First-principles data

mBJ gives Ni4SiGeO8 [#216] a net magnetization of 0.57 μ_B/atom.

PBE gives ordered AlP0.5As0.5 [#115] (+2.4% equibiaxial strain in (001)) (remark: without LO-TO splitting) a highest optical phonon frequency at Γ of 390 1/cm.

PBE gives TaMnSi [#189] (remark: doubtful: it includes the strain energy of another functional's geometry) a formation energy per atom of -0.54 eV per atom.

SevenNet-0 (machine-learned potential) gives In2GaAlO6 [#146] (+0.8% equibiaxial strain in (0001)) an average volume per atom of 11.2 A^3/atom.

PBEsol gives MgW [Cmmm] (+0.75% biaxial strain in the (001) plane) a density of states N(E) averaged over approximately E_F ± 0.2 eV of 0.552 states/eV per atom, an average Fermi velocity of 4.993 10⁵ m/s, a total energy per atom referenced to zero strain of 2.157 meV per atom and an avg. in-plane stress (+ = tension) of 2.953 GPa.

PET-OMat-S+D3(BJ) (machine-learned potential) predicts that orthorhombic MgSiN2 [Pna21] has an average volume per atom of 10.6 A^3/atom.

PBE+D3(BJ) gives Mo3ReS7Se [P3m1] (+1% biaxial strain in the (0001) plane) an average volume per atom of 17.7 A^3/atom.

r2SCAN gives titanium orthosilicate [#216] an average volume per atom of 20.5 A^3/atom.

PBE gives Sm2TiAlO6 [P4/mmm] an average volume per atom of 11.4 A^3/atom.

r2SCAN+rVV10 predicts that ZrTi2N3 [#71] (+1% equibiaxial strain in (001)) has a calculated VBM–CBM gap of 0.00 eV.

PET-OMat-S (machine-learned potential) predicts that ordered Al0.8In0.2N [#166] has a Hill-averaged shear modulus G_H of 155.9 GPa, a Young's modulus E in the Hill approximation of 377.7 GPa, a stiffness matrix element C11 of 469.4 GPa, a stiffness matrix element C12 of 141.4 GPa, a stiffness matrix element C13 of 58.81 GPa and a stiffness matrix element C33 of 508.2 GPa.

As measured, ZrTe2 (P-3m1) has a formation enthalpy of -294.1 kJ/mol, or -1.016 eV/atom (powder, 298.15 K, fluorine combustion calorimetry). PBEsol predicts that ZrTe2 [P-3m1] has a formation energy per atom of -0.89 eV per atom.

AM05 predicts that Ga2Al3AsSb4 [#44] has a calculated VBM–CBM gap of 0.41 eV.

r2SCAN gives Ga3Ge2 [#127] (remark: doubtful) a density of states N(E) averaged over approximately E_F ± 0.2 eV of 0.379 states/eV per atom.

PBE predicts that Sr2Mn3P4 [#72] has an average volume per atom of 18.8 A^3/atom.

PBE predicts that Zr2SnTiO8 [I-42m] has an average volume per atom of 11.4 A^3/atom.

PBEsol gives Zr2TiN3 [P21/m] (-1% biaxial strain in the (010) plane) a calculated VBM–CBM gap of 0.00 eV.

r2SCAN gives TiTaWSi6 [#3] (+3% uniaxial strain parallel to [001]) an average volume per atom of 14.2 A^3/atom.

PBEsol gives AgInSeS [#24] (remark: doubtful: the gap is so narrow that the bands may be crossed or inverted) a calculated VBM–CBM gap of 0.08 eV.

LDA (VWN) gives PbHfO2S [P4/mmm] a calculated min. direct gap of 1.417 eV.

PBE gives Ga3PAs2 [P3m1] (at 6 GPa) a calculated VBM–CBM gap of 0.71 eV.

PBEsol predicts that a freestanding sheet of tungsten(IV) telluride (+1.6% in-plane uniaxial strain perpendicular to the shortest lattice vector, other dimensions fixed) (remark: without LO-TO splitting) has a highest optical phonon frequency at Γ of 247 1/cm.

As measured, TlAgSe (Pnma) at ambient pressure has a volume of 25.11 Å³/atom (diffraction). SevenNet-0 (machine-learned potential) gives TlAgSe [#123] (under 15 GPa) an average volume per atom of 23.0 A^3/atom.

Stillinger-Weber (force field) predicts that a freestanding sheet of ordered W0.5Mo0.5Se2 (+1.5% in-plane uniaxial strain perpendicular to the shortest lattice vector, other dimensions fixed) (remark: without LO-TO splitting) has a highest optical phonon frequency at Γ of 391 1/cm.

PBE predicts that Ga3AlO6 [Cm] (-0.75% uniaxial strain along [001]) has an average volume per atom of 10.7 A^3/atom.

HSE06@PBE predicts that beryllium dichloride [#72] (same cell size and shape as BeBr2) has a calculated min. direct gap of 7.860 eV.

PBE predicts that ZrAl2Sn [#25] has a density of states N(E) averaged over approximately E_F ± 0.2 eV of 0.415 states/eV per atom.

EAM (force field) gives CoAg [#99] an average volume per atom of 14.2 A^3/atom.

HSE06 gives ordered Sn0.5Si0.5O2 [#12] a calculated VBM–CBM gap of 4.07 eV.

rev-vdW-DF2 gives WCrSe4 [#187] a formation energy per atom of -0.51 eV per atom.

PBE gives Ti3W4 [#69] a density of states N(E) averaged over approximately E_F ± 0.2 eV of 1.214 states/eV per atom.

PBE+D3(BJ) predicts that Cu3Ti-type Cu3Sn has a density of states N(E) averaged over approximately E_F ± 0.2 eV of 0.267 states/eV per atom.